Simulation summary

formula	symmetry	functional	remark	ω_max(Γ) [cm^-1]	experiment
ZrTe2O6	P21/c, #14	r2SCAN	without LO-TO splitting	875	-
CrIn28Mg3N32	P3m1, #156	r2SCAN	without LO-TO splitting	809	-
Ta2HfCdO8	C2/c, #15	HSE06	without LO-TO splitting	864	-
TaHfScO6	Pbcn, #60	HSE06	without LO-TO splitting	833	-
TaLaO4	Pna21, #33	HSEsol	without LO-TO splitting	908	TaLaO4 (P21/c): highest zone-centre phonon = 832 cm⁻¹ (polycrystal, 97.5% dense, infrared reflectivity fit)
Cd14GeTe16	Pmm2, #25	r2SCAN+rVV10	without LO-TO splitting	235	-
SnHf3O8	P2, #3	r2SCAN	without LO-TO splitting	775	-
TiGa4Sc2CdO12	P-1, #2	r2SCAN	without LO-TO splitting	786	-